First-principles data

Q: What does r2SCAN+rVV10 give for manganese disulfide (Fd-3m) (magnetic ordering: ferromagnetic)?
A: The magnetic moment per atom is 0.99 Bohr magnetons per atom.

Q: What does PET-OMAD-S (machine-learned potential) give for K2As4S7 (C2/c)?
A: The V/N is 24.4 Å³ per atom.

Task: estimate the PBEsol result for ordered Cd0.5Zn0.5S (P-4m2) (at a pressure of 3 GPa).
Answer: lowest Γ-point phonon frequency excluding acoustic modes (imaginary reported as negative) 58.17 cm⁻¹, mean electronic dielectric constant ε_∞ 6.233 and mean long-wavelength refractive index 2.497

Q: What does LDA give for bismuth arsenide (R3m)?
A: The lowest Γ-point phonon frequency excluding acoustic modes (imaginary reported as negative) is 89.17 cm⁻¹.

Q: What does r2SCAN give for Hf4Ti2SiGeO16 (P-4m2)?
A: The crystallographic density D_x is 6.970 g cm⁻³, the average nearest-neighbor distance is 1.801 Å, the a-axis lattice constant is 6.668 Å, the unit-cell edge length c is 6.250 Å and the ⟨d⟩ from the Ti site to its 4 NNs is 1.794 Å.

Q: What does PBE+D3 give for Al4P3N (P-43m)?
A: The calculated direct band gap is 0.636 eV.

Task: estimate the RPBE+U result for HfWO4 (I-4m2) (on the lattice of HfTiO4).
Answer: density of states within about 0.2 eV of the Fermi energy 0.511 states/eV per atom

Task: estimate the PBEsol result for magnesium germanium nitride (P3m1) (+1% (0001) biaxial strain, out-of-plane dimension fixed) (remark: without LO-TO splitting).
Answer: highest phonon wavenumber at q = 0 (without LO–TO splitting) 803 cm⁻¹

Task: estimate the PBE result for aluminum arsenate (I-4).
Answer: lowest Γ-point phonon frequency excluding acoustic modes (imaginary reported as negative) 133.4 cm⁻¹, mean electronic dielectric constant ε_∞ 2.416, mean long-wavelength refractive index 1.554 and double refraction (n_e − n_o) 0.013
In the lab, AlAsO4 (trigonal, P3121) shows a refractive index of 1.596 (at 589.6 nm).

Task: estimate the PW91 result for ZB indium arsenide (under biaxial strain of -1.2% in the (111) plane) (remark: doubtful: it includes the strain energy of another functional's geometry).
Answer: E_strain 9.971 meV/atom

Task: estimate the HSE06@PBE result for GeBi4Te7 (P-3m1).
Answer: calculated electronic band gap 0.68 eV
Measurements on it find a band gap of 0.22 eV (0 K).

Q: What does PBE give for potassium scandium oxide (KScO2) (R-3m) (+1.6% (0001) biaxial strain, out-of-plane dimension fixed)?
A: The average nearest-neighbor distance is 2.334 Å, the d_min(K–first shell) is 2.761 Å and the largest K–ligand distance in the first coordination shell is 2.761 Å.

Q: What does PBE give for a freestanding sheet of platinum zirconium titanium sulfide (PtZrTiS6) (in-plane ε_xx = ε_yy = +1.5%)?
A: The directionally averaged hole effective mass (harmonic mean) is 0.465 m0, the E_strain is 3.366 meV/atom and the mean in-plane stress (σ_xx + σ_yy)/2 (negative in compression) is 1.086 N/m.

Task: estimate the SevenNet-0 (machine-learned potential) result for KLiTaNbO6 (R3) (remark: without LO-TO splitting).
Answer: highest phonon wavenumber at q = 0 (without LO–TO splitting) 898 cm⁻¹

Task: estimate the MACE-MPA-0 (machine-learned potential) result for Cr2MoO9 (Cmmm).
Answer: lowest Γ-point phonon frequency excluding acoustic modes (imaginary reported as negative) -428.0 cm⁻¹

Task: estimate the r2SCAN result for the Li-Ag-Sn compound LiAg2Sn (P42/mmc).
Answer: V/N 18.3 Å³ per atom
When LiAg2Sn (Fm-3m) is measured, the volume is 17.90 Å³/atom (293 K, diffraction).